Simulation summary

| crystal | space group | system | lab value | method | remark | result |
|---|---|---|---|---|---|---|
| CsKSiH₆ | No. 216 | In_Si, 1 in 8 | - | DFT-LDA | doubtful: the moment doesn't fit the electron count, so bands are partly filled on this k-mesh | calculated widest gap near the Fermi level 1.112 eV; calculated gap between filled and empty levels 0.000 eV |
| V7Rh | I4/mmm | Cr substituting for V (next to 1 Rh and 13 V), 1 in 28 | - | DFT (PBEsol) | - | density of states within about 0.4 eV of the Fermi level 0.934 states/eV per atom |
| SrCaGa₂ | - | (010) thin film, about 8 Å thick (on the ordered crystal's own axes), with Mg for the outermost Ca | - | HSE06 hybrid DFT | - | calculated band gap 0.00 eV |
| Zr₃VMo₂Ge₄ | No. 38 | - | - | r2SCAN meta-GGA | - | formation energy -0.56 eV per atom |
| SrMgIrO₆(112̄0) surface | No. 149 | 7.8 Å film | - | r2SCAN meta-GGA | - | mean distance to the nearest neighbour 1.861 Å; distance between the film's outermost nuclei 8.008 Å; shortest distance between two atoms 1.473 Å |
| Zr2Ni2Au | P4/mbm | W substituting for Zr, 1 in 12 | - | HSE06 hybrid DFT | - | substitution energy 2.52 eV |
| ZrNb₃N₄ | No. 187 | V_N⁰ (next to 6 Nb), 32-atom cell | - | TASK | - | density of states within about 0.4 eV of the Fermi level 0.338 states/eV per atom |
| Cd₂Hg₂SiGeSe₈ | No. 5 | - | - | MACE-MPA-0 (machine-learned potential) | - | transverse speed of sound in a polycrystal 1.577 km/s; elastic Debye temperature 172.2 K |
| PbCdOCl₂(0 1 0) surface | No. 14 | 12.1 Å film | - | DFT (PBEsol) | - | electron affinity 3.60 eV |
| Mo₄S₅Se₂Te | No. 6 | 2D slab, 3 layers | - | HISS | doubtful | ionization energy 4.64 eV |
| RbScSe₂O₆ | No. 186 | - | optical gap 4.9 eV (298 K, UV-vis diffuse reflectance) | HSE06 hybrid DFT | - | calculated widest gap near the Fermi level 6.014 eV; calculated gap between filled and empty levels 6.014 eV |
| ScPtPdIn | F-43m | - | - | r2SCAN meta-GGA | - | calculated band gap 0.00 eV |
| Sc₂VC₂(1 1 0) surface | No. 15 | 9.1 Å film | - | OFR2 | - | work function 2.67 eV |
| RuCoNi₂(112̄0) surface | No. 187 | 3.8 Å film | - | DFT (PBEsol) | - | work function 4.61 eV |
| CdAt₂ | No. 166 | 2D slab, 1 layer | - | rVV10 | - | electron affinity 4.14 eV |
| Nb4VC5 | C2/m | Si substituting for C (next to 4 Nb and 2 V), 1 in 15 | - | r2SCAN meta-GGA | - | lattice constant a 10.40 Å; lattice constant b 3.180 Å; lattice constant c 7.725 Å; change in volume per atom 3.042 % |
| CaAl2Si2 | P63/mmc | - | - | r2SCAN meta-GGA | - | density of states within about 0.4 eV of the Fermi level 0.145 states/eV per atom |
| anti-K2NiF4-type K₄OBr₂ | - | Kᵢ⁰, 35-atom cell, from the pure elements | - | LAK | doubtful: it includes the strain energy of another functional's geometry | formation energy 1.16 eV |
| PtPdGe₄ | No. 166 | Ag_Pt, 1 in 4 | - | vdW-DF-cx | doubtful: it includes the strain energy of another functional's geometry | substitution energy 1.76 eV |
| Sc₄As₃S | No. 65 | - | - | WC | - | calculated band gap 0.00 eV |
| Cd₂OS(1 1 0) surface | No. 122 | 3.9 Å film | - | DFT-LDA | - | calculated band gap 1.59 eV |
| YAgAl(101̄0) surface | No. 189 | 12.4 Å film | - | r2SCAN meta-GGA | - | work function 3.17 eV |
| In₃GaPSb₃(112̄0) surface | No. 160 | 8.8 Å film | - | DFT (PBEsol) | - | surface energy 0.44 J/m² |
| RuSe2 | C2/m | - | - | r2SCAN+D3(BJ) | - | lattice constant a 12.61 Å; lattice constant b 3.584 Å; lattice constant c 5.748 Å |
| L12 Ni3Ge | Pm-3m | Zn substituting for Ge, 1 in 8 | - | HSE12s | - | density of states within about 0.4 eV of the Fermi level 0.472 states/eV per atom |
| YRhGe(1 1 0) surface | No. 62 | 5.4 Å film | - | r2SCAN+SOC | doubtful: it includes the strain energy of another functional's geometry | surface energy 1.70 J/m² |
| Ti₄AlSiC₂(112̄0) surface | No. 187 | 7.6 Å film | - | r2SCAN meta-GGA | - | density of states within about 0.2 eV of the Fermi level 0.544 states/eV per atom |
| Ti₂PdSi₂ | No. 12 | Sn_Si (next to 3 Pd, 1 Si and 5 Ti), 1 in 12 | - | r2SCAN meta-GGA | - | density of states within about 0.4 eV of the Fermi level 0.589 states/eV per atom |
| SrIn₅ | No. 216 | Sr_In⁰ (6-fold site), 24-atom cell | - | DFT-LDA | - | density of states within about 0.4 eV of the Fermi level 0.503 states/eV per atom |
| Au₃Sn₂Ge₂(0 0 1) surface | No. 12 | 18.7 Å film | - | DFT (PBEsol) | - | density of states within about 0.2 eV of the Fermi level 0.387 states/eV per atom |
| ScRhIn5 | P4/mmm | Nb substituting for Sc, 1 in 4 | - | GAM | doubtful: it includes the strain energy of another functional's geometry | substitution energy 1.76 eV |
| LaZnAl | Pnma | - | - | r2SCAN+SOC | - | density of states within about 0.4 eV of the Fermi level 0.499 states/eV per atom |